formula, symmetry, case, theory, remark, result, lab value
Ba2CaH6, P-3m1, -, revTPSS, -, volume per atom 16 Å3/atom, -
Ba2NiGe, R3m, -, GGA-PBEsol, -, volume per atom 34 Å3/atom, -
BSi2As, I-42d, -, GGA-PBEsol, -, minimum optical phonon frequency ω_min at the Γ point (imaginary modes negative) 143.2 cm⁻¹, -
KMgAgTe2, I-4m2, -, LC-ωPBE, -, computed E_gap 6.7 eV, -
Sc3Cu2Zn, P4/mmm, "ε_[110] = +0.5%, uniaxial", MACE-MPA-0 (machine-learned potential), without LO-TO splitting, highest-frequency Γ mode without LO–TO splitting 167 cm⁻¹, -
Zr2Cu3, P4/nmm, -, HSE12s, -, volume per atom 16 Å3/atom, -
LaAgOSe, P4/nmm, "ε_[001] = -1%, uniaxial", r²SCAN, -, energy relative to the unstrained structure 0.386 meV atom⁻¹; uniaxial tensile stress (negative in compression) -0.616 GPa, -
TaGe2, Fddd, -, HSEsol+SOC, -, electronic density of states near the Fermi level (within about 0.2 eV) 0.242 states/eV per atom, -
BeCd3S2Te2, Fmm2, -, GGA-PBEsol, -, incompressibility 54 GPa, -
half-Heusler TaFeSb, F-43m, +1.6% biaxial strain in the (111) plane, r²SCAN, -, volume per atom 18 Å3/atom, -
FeAs2, Pnnm, under 4 GPa pressure, WC, "doubtful: the k-points may have missed a band edge, or a crossing of bands", computed min. direct gap 0.541 eV, -
Hg2SiS4, I-4, -, GGA-PBEsol, -, hole eff. mass (directional harmonic avg.) 0.867 m_e; polycrystalline shear modulus in the Voigt-Reuss-Hill approximation 19.91 GPa; modulus of elasticity (Hill average) 50.44 GPa; elastic stiffness coefficient c11 61.89 GPa; elastic stiffness coefficient c12 37.93 GPa; elastic stiffness coefficient c13 23.65 GPa, -
Ti2MoSn, P4/mmm, -, PET-OMat-S (machine-learned potential), -, polycrystalline shear modulus in the Voigt-Reuss-Hill approximation 50.17 GPa; modulus of elasticity (Hill average) 133.7 GPa; elastic stiffness coefficient c11 196.9 GPa; elastic stiffness coefficient c12 100.9 GPa; elastic stiffness coefficient c13 104.6 GPa; elastic stiffness coefficient c33 181.2 GPa, -
CsClF6, R-3, +1.6% biaxial strain in the (0001) plane, GGA-PBEsol, -, ε(0) 10, -
CoCuIn2, Imm2, -, GGA-PBEsol, -, net magnetization 0.1 μB/atom, -
MgCaTe2, P4/mmm, -, GLLB-SC, -, hole eff. mass (directional harmonic avg.) 0.343 m_e, -
WTaMo4, Cmmm, -, HSE, -, electronic density of states near the Fermi level (within about 0.2 eV) 0.379 states/eV per atom, -
TiZr2S3Se3, P3m1, -, HSE06+D3(BJ), -, computed min. direct gap 0.885 eV; hole eff. mass (directional harmonic avg.) 0.451 m_e; polycrystalline shear modulus in the Voigt-Reuss-Hill approximation 34.09 GPa; modulus of elasticity (Hill average) 82.01 GPa; elastic stiffness coefficient c11 143.1 GPa; elastic stiffness coefficient c12 28.59 GPa, -
ThCr2Si2-type GdIr2Si2, -, (001) plane strained biaxially by +1%, r²SCAN, -, net magnetization 0.0 μB/atom, -
D019 WCo3, -, "ε_[0001] = -3%, uniaxial", r²SCAN, -, volume per atom 11 Å3/atom, unstrained WCo3 (P63/mmc): volume 11.69 Å³/atom (diffraction)
MgZr, P-3m1, -, r²SCAN, -, volume per atom 23 Å3/atom, -
Co4Ni2Al5In, I4/mmm, -, r²SCAN, -, electronic density of states near the Fermi level (within about 0.4 eV) 0.522 states/eV per atom; highest Γ-point phonon frequency of the simulation cell 373.4 cm⁻¹; mixing energy relative to Co2NiAl3 and Co2NiIn3 in the P4/mmm structure 58.34 meV atom⁻¹, -
MgZn3O4, P-4m2, (001) plane strained biaxially by +3%, N12-SX, -, computed E_gap 3.0 eV, "MgZn3O4 (alloy, P63mc): band gap 3.83 eV (film, optical absorption)"
Co3PtN, Pm-3m, -, HSE, -, formation enthalpy -0.1 eV per atom, -